CsF2, (001) film, about 11 Å thick, with Cl for the outermost F; v2-sregTM (remark: doubtful: the average over energy may be far from the value at the Fermi level itself, and can even change the other way); density of states within about 0.2 eV of the Fermi level 1.719 states/eV per atom
In<sub>5</sub>NAs<sub>4</sub> (space group I-4), neutral V<sub>In</sub> center (next to 1 N), 30-atom supercell, elemental reference states; DFT (r2SCAN); defect formation energy 3.89 eV
CaKBrI<sub>2</sub> (space group P2<sub>1</sub>/m); DFT (PBEsol) (remark: without LO-TO splitting); top optical phonon 223 cm-1
AgPt<sub>2</sub>Te<sub>3</sub>(0001) surface (space group P-3m1), film thickness 5.2 Å; MS-PBEl (remark: doubtful: it includes the strain energy of another functional's geometry); surface energy 0.11 J/m2
BiNiLa(110) surface (space group F-43m), film thickness 4.7 Å; BLYP; electron affinity 2.58 eV
CuYSi(11-20) surface (space group P6<sub>3</sub>/mmc), film thickness 8.2 Å; r2SCAN+D3(BJ)-ATM; surface energy 1.89 J/m2
Ge4Se3Te (space group P21/m), sheet, 2 layers; hybrid DFT (HSE06); ionization energy 4.87 eV
AgScTe<sub>2</sub>(11-20) surface (space group R3m), film thickness 8.4 Å; DFT-LDA; ionization energy 5.57 eV
beryllium telluride (space group R-3m), Se<sub>Te</sub> center, substitution level 1/26; r2SCAN+D3(BJ); lattice constant a 3.931 Å; lattice constant c 20.79 Å; mean distance from the doped site to its 4 nearest neighbours 2.265 Å; change in volume per atom -0.787 %
FeRhCaP<sub>2</sub> (space group F222); DFT (r2SCAN); density of states within about 0.4 eV of the Fermi level 0.442 states/eV per atom
Zn<sub>5</sub>Pd<sub>6</sub>Fe(100) surface (space group C2/m), film thickness 6.5 Å; optB88-vdW; net moment 0.29 μB/atom
HgPb<sub>2</sub>S<sub>3</sub>(100) surface (space group C2/m), film thickness 12.0 Å; LAK; electron affinity 3.20 eV
SnInScF<sub>6</sub> (space group P3), 2D sheet, 2-layer-thick film; rVV10; cleavage energy 0.55 J/m2
SnCuSb (space group P3m1); DFT (r2SCAN); density of states within about 0.4 eV of the Fermi level 0.389 states/eV per atom
AlIn<sub>7</sub>P<sub>7</sub>As (space group Pm), neutral V<sub>P</sub> center (site 6 of 7), 32-atom supercell, elemental reference states; hybrid DFT (HSE06) (remark: doubtful: it includes the strain energy of another functional's geometry); defect formation energy 2.88 eV
Pb<sub>4</sub>SSe<sub>3</sub> (space group Pmm2), In<sub>Pb</sub> center (site 3 of 3), 6.25% In-doped; r2SCAN+rVV10; lattice constant a 4.295 Å; lattice constant b 8.591 Å; lattice constant c 6.074 Å; mean distance from the doped site to its 6 nearest neighbours 2.965 Å; change in volume per atom -1.062 %
Ag<sub>2</sub>BaGeSe<sub>4</sub> (space group I222); DFT (r2SCAN); lattice constant a 7.045 Å; lattice constant b 7.388 Å; lattice constant c 8.337 Å; vs experiment: a = 7.058, b = 7.263, c = 8.253 Å (diffraction, on the paper's own axes)
tungsten dinitride (space group P6<sub>4</sub>22); DFT (PBEsol); volume 20.8 Å³/atom; vs experiment: WN2 (R-3m): volume 13.18 Å³/atom (diffraction)
Pd<sub>2</sub>LaBaSb<sub>2</sub> (space group P-3m1); MS-PBEl; density of states within about 0.2 eV of the Fermi level 0.347 states/eV per atom
K2NiF4-type dicalcium silicate, Ag<sub>Ca</sub> center, substitution level 1/10; OFR2; calculated widest gap near the Fermi level 4.037 eV; calculated gap between filled and empty levels 0.000 eV
MgCdSSe (space group Pmn21), (100) surface, 6.2 Å film; DFT-LDA; ionization energy 6.08 eV
CoNbB<sub>2</sub>(010) surface (space group Pnma), film thickness 7.9 Å; rMS-RPBEl; density of states within about 0.2 eV of the Fermi level 0.537 states/eV per atom
W<sub>2</sub>S<sub>3</sub>Se (space group P2/m); r2SCAN+D3(BJ); lattice constant a 5.538 Å; lattice constant b 3.201 Å; lattice constant c 12.60 Å; density 8.071 g/cm³; mean distance to the nearest neighbour 2.423 Å; β of the conventional cell 90.50 °
Li<sub>3</sub>ClI<sub>2</sub>(100) surface (space group Imm2), film thickness 4.3 Å; hybrid DFT (HSE06); calculated smallest direct gap 5.878 eV